{"compound": "Ag2BiTeI3", "space_group": "Pm", "method": "r2SCAN+D4", "net magnetic moment [μB per atom]": 0.0}
{"compound": "Li4Au3", "space_group": "I-43d", "method": "DFT (PBE)", "volume [Å³ per atom]": 17}
{"compound": "Ta3Mn2Fe2As", "space_group": "P4mm", "method": "DFT (r2SCAN)", "formation energy [eV per atom]": 0.0}
{"compound": "LiPbO(OH)", "space_group": "Pc", "method": "r2SCAN+rVV10", "net magnetic moment [μB per atom]": 0.0}
{"compound": "C1b MnNiSb", "method": "DFT (r2SCAN)", "largest atomic moment [μB]": 3.88, "magnetisation [T]": 0.93, "size of the spin polarisation at Fermi level [%]": 56, "lead of parallel spins over the best other order [meV per magnetic atom]": 162.5, "experiment": "ordered moment = 3.85 μB (for Mn, XMCD sum rules), saturation magnetisation = 0.842 T (C1_b half-Heusler)"}
{"compound": "Ba4P2O", "space_group": "I4/mmm", "method": "r2SCAN+rVV10", "net magnetic moment [μB per atom]": 0.0}
{"compound": "Ba2EuNiTa2O9", "space_group": "I4/mmm", "method": "r2SCAN+U", "remark": "the magnetic order is undecided", "largest atomic moment [μB]": 6.74, "magnetisation [T]": 0.00, "size of the spin polarisation at Fermi level [%]": 0.0, "lead of parallel spins over the best other order [meV per magnetic atom]": -3}
{"compound": "Na2Ga2As2O", "space_group": "R3m", "method": "hybrid DFT (HSE06)", "calculated least direct gap [eV]": 1.53}